{"formula": "MgPt2Ge", "sg": "Cmcm, orthorhombic", "xc": "r2SCAN", "enthalpy of formation [eV per atom]": -0.7}
{"formula": "Y2Pd2Ge3", "sg": "Cmcm, orthorhombic", "xc": "r2SCAN", "mean atomic volume [Å³ per atom]": 19}
{"formula": "HfZrN2", "sg": "R-3m", "case": "(10-14) surface", "xc": "the study of adsorption in HSE06 (starting from r2SCAN's structures)", "ΔE_O* (HSE06) [eV]": -0.814}
{"formula": "SrNb2O4", "sg": "Pbcm, orthorhombic", "xc": "r2SCANh", "net magnetic moment μ [μB per atom]": 0.0}
{"formula": "TaNb2B4", "sg": "Immm", "case": "(001) surface", "xc": "r2SCAN", "remark": "on (001), with the saddle 0.81 eV below the gas", "r2SCAN activation energy for H2O dissociation from the gas phase [eV]": 0.00}
{"formula": "Ti5NbC3", "sg": "C2/m, monoclinic", "xc": "r2SCAN", "remark": "70% if the elements aren't told apart", "area fraction of the dominant facet family in the Wulff shape [%]": 50}
{"formula": "Sr5Sn2As6", "sg": "Pbam, orthorhombic", "xc": "the study of doping limits (r2SCAN, against HSE06's band edges)", "n-type dopability limit below the conduction-band minimum (CBM) [eV]": -0.77, "p-type pinning level E_pin − E_VBM [eV]": -0.41}
{"formula": "Zr3GaC4 (1 0 0) surface", "sg": "Pm-3m, cubic", "xc": "r2SCAN", "γ_surf [J m-2]": 1.4}
{"formula": "BaCu2Se2", "sg": "I4/mmm, tetragonal", "xc": "r2SCAN", "modulus of rigidity (G) [GPa]": 22, "tensile modulus [GPa]": 60}
{"formula": "Bi2In2Se5", "sg": "P-3m1", "case": "neutral Se vacancy, Se-rich", "xc": "r2SCAN+rVV10", "defect formation energy [eV]": 1.2}
{"formula": "hexagonal Laves phase NbFe2", "xc": "r2SCAN", "bulk modulus B0 [GPa]": 174}
{"formula": "SrGa2B2O7", "sg": "Cmcm, orthorhombic", "xc": "r2SCAN", "density [g/cc]": 4.28, "formation energy with respect to competing phases [meV atom⁻¹]": 2, "cohesion energy [eV per atom]": 5.85}
{"formula": "calcite CaCO3", "sg": "R-3c", "xc": "derived from HSE06, and from the study of self-trapping (r2SCAN+rVV10, with the carrier's self-interaction removed), with any spin-orbit correction", "theoretical bandgap with any SOC correction, minus the depth of the hole polaron level [eV]": 5.08}
{"formula": "Ag3Ge5P6", "sg": "I-43m, cubic", "xc": "HSE06", "mean atomic volume [Å³ per atom]": 20, "expt.": "volume 19.64 Å³/atom (diffraction)"}
{"formula": "Ni2Te4Br", "sg": "C2/m, monoclinic", "xc": "r2SCAN+rVV10", "enthalpy of formation [eV per atom]": -0.2}
{"formula": "Ni2CrTe3", "sg": "P3m1, trigonal", "xc": "r2SCAN+rVV10", "density [g/cc]": 6.95, "formation energy with respect to competing phases [meV atom⁻¹]": 55, "cohesion energy [eV per atom]": 3.75, "electronic DOS g(EF) [per eV per atom]": 0.53}
{"formula": "SrAl4O7", "sg": "C2/c, monoclinic", "xc": "r2SCAN", "modulus of rigidity (G) [GPa]": 53, "tensile modulus [GPa]": 137}
{"formula": "β-FeMoO4", "xc": "r2SCAN+U+rVV10", "net magnetic moment μ [μB per atom]": 0.0}
{"formula": "LaScCu4 (0001) surface", "sg": "P6/mmm, hexagonal", "xc": "r2SCAN", "remark": "on the La side of (0001), next to La", "r2SCAN activation energy for CH4 dissociation from the gas phase [eV]": 0.95, "r2SCAN dissociative adsorption energy of CH4 (adjacent fragments) [eV]": -0.80, "ETS for CH4 dissociation in r2SCAN [eV]": 0.95}
{"formula": "ordered Cd0.125Zn0.875Se", "sg": "F-43m, cubic", "xc": "r2SCAN+rVV10", "density [g/cc]": 5.38, "formation energy with respect to competing phases [meV atom⁻¹]": 11, "cohesion energy [eV per atom]": 2.96}
{"formula": "hcp Y", "case": "no spin", "xc": "r2SCAN+rVV10", "mean atomic volume [Å³ per atom]": 33, "expt.": "Y (P63/mmc): volume 33.18 Å³/atom (diffraction)"}
{"formula": "Zr5CoSb3", "sg": "P6_3/mcm, hexagonal", "xc": "r2SCAN+rVV10", "enthalpy of formation [eV per atom]": -0.8}
{"formula": "Ag2CdGeTe2Se2", "sg": "C2, monoclinic", "xc": "r2SCAN+rVV10", "enthalpy of formation [eV per atom]": -0.2}
{"formula": "CuPS", "sg": "Pnma, orthorhombic", "xc": "r2SCAN", "elongation of the Wulff shape": 1.07, "equilibrium morphology flatness": 1.099, "area fraction of the dominant facet family in the Wulff shape [%]": 37, "surface energy weighted by Wulff facet area fractions [J m-2]": 0.51, "energy of formation of a 5 nm nanocrystal [eV per atom]": -0.224, "sphericity of the equilibrium crystal shape": 0.89}